DFT results

Rb2CsTeH [P4/mmm] by HSE06 -> ρ 3.785 g/cc, mean NN distance 3.100 Å, cell parameter a 5.699 Å, lattice constant c 5.843 Å, average distance from the Cs site to its 2 nearest neighbors 2.921 Å
PdPtAgZn [I4/mmm] by HSE06 -> mean density of states in a window of roughly ±0.2 eV centred on E_F 0.215 states/eV per atom
AgAl [P2/m] by MACE-MPA-0 (machine-learned potential) -> average volume per atom 17 Å3/atom [measured: AgAl (R-3m): volume = 17.18 Å³/atom (diffraction)]
Hg3Mg2Se8Zn3 [P3m1], in the Mg2Hg3Zn3S8 lattice by HSE06 -> calculated minimum direct band gap 1.083 eV